Calculated properties

| formula | space group | case | theory | result | observed |
|---|---|---|---|---|---|
| rhombohedral YNiSi2 | R-3m, no. 166 | - | hybrid DFT (HSE06) | volume 16.4 Å³ per atom | - |
| hexagonal RbY2InS4 | P-6m2, no. 187 | - | PBEsol+SOC | electron effective mass 0.76 electron masses | - |
| hexagonal Cs3BO3 | P63/m, no. 176 | - | MACE-MPA-0+D3(BJ) (machine-learned potential) | bulk modulus 13 GPa | - |
| chalcopyrite ZnGeP2 | I-42d, no. 122 | biaxially strained by +1.2% in the (001) plane | hybrid DFT (HSE06) | computed band gap 1.88 eV | unstrained ZnGeP2 (I-42d): band gap = 2.0 eV (single crystal, absorption edge and electroreflectance) |
| RbB3S5 | P1 | - | AM05 | computed band gap 2.41 eV | - |
| Ca2Li2SeTeF2 | P4mm | - | DFT-PBEsol | lowest optical phonon at the zone centre (negative if imaginary) 84.89 cm⁻¹; mean electronic relative permittivity 4.863; long-wavelength refractive index (mean over directions) 2.205; birefringence (extraordinary less ordinary index) -0.197 | - |
| rhombohedral MgTe | R3m, no. 160 | - | PBEsol+D3(BJ) | volume 32.8 Å³ per atom | MgTe (P63mc): volume = 33.00 Å³/atom (diffraction) |
| orthorhombic In2S3 | Pbcn, no. 60 | - | evGW0@r2SCAN | computed band gap 1.35 eV | In2S3 (β, I41/amd): band gap = 2.0 eV |
| V3C2N | Immm | +1% biaxial strain in the (001) plane | hybrid DFT (HSE06) | volume 8.7 Å³ per atom | - |
| tetragonal ZrPt2Ag | P4/mmm, no. 123 | - | PET-OMat-S (machine-learned potential) | volume 17.5 Å³ per atom | - |
| tetragonal PdRu7Si4 | I-42m, no. 121 | with the lattice vectors of PdPt7Si4 | DFT-PBEsol | mean distance to the nearest neighbour 2.446 Å; mean distance from the Ru site to its first shell of neighbours 2.673 Å | - |
| triclinic GaAl4PN4 | P1, no. 1 | - | DFT-PBEsol | mean electronic relative permittivity 6.156; long-wavelength refractive index (mean over directions) 2.481 | - |